First-principles data

[r2SCAN+D4] Ga4P3N (P-43m): volume = 17.5 Å³/atom
[PBEsol on HSE06 bands + SOC] zinc-blende ZnS (F-43m), biaxial ε_∥ = +0.8%, (001) plane: electron mobility at 300 K (mean over directions) = 454.1 cm²/(V s), electron mobility at 300 K (in the strained plane, on average) = 454.2 cm²/(V s), electron mobility at 300 K (normal to the strained plane) = 453.9 cm²/(V s), hole mobility at 300 K (mean over directions) = 53.04 cm²/(V s), hole mobility at 300 K (in the strained plane, on average) = 50.11 cm²/(V s), hole mobility at 300 K (normal to the strained plane) = 58.90 cm²/(V s); vs measured: unstrained ZnS (cubic, F-43m): hole mobility 0.001 m²/(V s) (298 K); unstrained ZnS (sphalerite, F-43m): electron mobility 180 cm²/(V s) (298 K)
[WC] 211 MAX phase Nb2AlC, under 6 GPa: density of states within about 0.2 eV of the Fermi level = 0.376 states/eV per atom
[CHGNet 0.3.0 (machine-learned potential)] AuCu3-type ScGa3: volume = 17.6 Å³/atom; vs measured: volume 17.17 Å³/atom (diffraction)
[PBEsol] alpha-titanium, -2.4% (0001) biaxial strain, out-of-plane dimension fixed: resistivity times mean free path, ρλ (along c) = 9.317 10⁻¹⁶ Ω m², mean in-plane stress, positive in tension = -7.215 GPa
[r2SCAN] InW (Pm-3m): density = 13.85 g/cm³, mean distance to the nearest neighbour = 2.855 Å, mean distance from W to its 8 nearest neighbours = 2.855 Å, mean distance from In to its 8 nearest neighbours = 2.855 Å
[PET-OMAD-S (machine-learned potential)] half-Heusler NbRuSb: longitudinal speed of sound in a polycrystal = 5.217 km/s, transverse speed of sound in a polycrystal = 2.587 km/s, elastic Debye temperature = 323.2 K
[GW (G0W0 from PBE)] bromargyrite (silver(I) bromide), under 2 GPa: computed band gap = 1.73 eV; vs measured: AgBr (Fm-3m) at ambient pressure: band gap 2.68 eV (indirect)
[r2SCAN+rVV10] CdInGaTe4 (I-4): hole mass (harmonic mean over directions) = 0.220 m_e
[r2SCAN] AlHfCN (R3m): volume = 10.7 Å³/atom
[GW (G0W0 from PBE)] 3C-SiC (F-43m), -1% uniaxial strain along [001]: computed band gap = 2.09 eV; vs measured: unstrained SiC (3C, F-43m): band gap 2.3 eV (indirect)
[PW91] WTa2Pt (P4/mmm): formation energy = -0.29 eV/atom
[PBE+D3] BaFCl (P4/nmm), on the lattice of SrFCl: hole mass (harmonic mean over directions) = 1.156 m_e
[PBE] Ba (Im-3m), at 3 GPa: mean Fermi velocity = 4.460 10⁵ m/s, Drude plasma energy (mean over directions) = 3.880 eV, resistivity times mean free path, ρλ (mean over directions) = 16.10 10⁻¹⁶ Ω m²
[LDA] half-Heusler NbFeBi (F-43m): elastic constant C44 = 44.15 GPa, Poisson's ratio (Hill average) = 0.336, longitudinal speed of sound in a polycrystal = 4.798 km/s, transverse speed of sound in a polycrystal = 2.384 km/s, elastic Debye temperature = 305.6 K
[r2SCAN] rock-salt scandium antimonide, under 1.5 GPa: density of states within about 0.2 eV of the Fermi level = 0.146 states/eV per atom, Drude plasma energy (mean over directions) = 2.742 eV, resistivity times mean free path, ρλ (mean over directions) = 46.83 10⁻¹⁶ Ω m²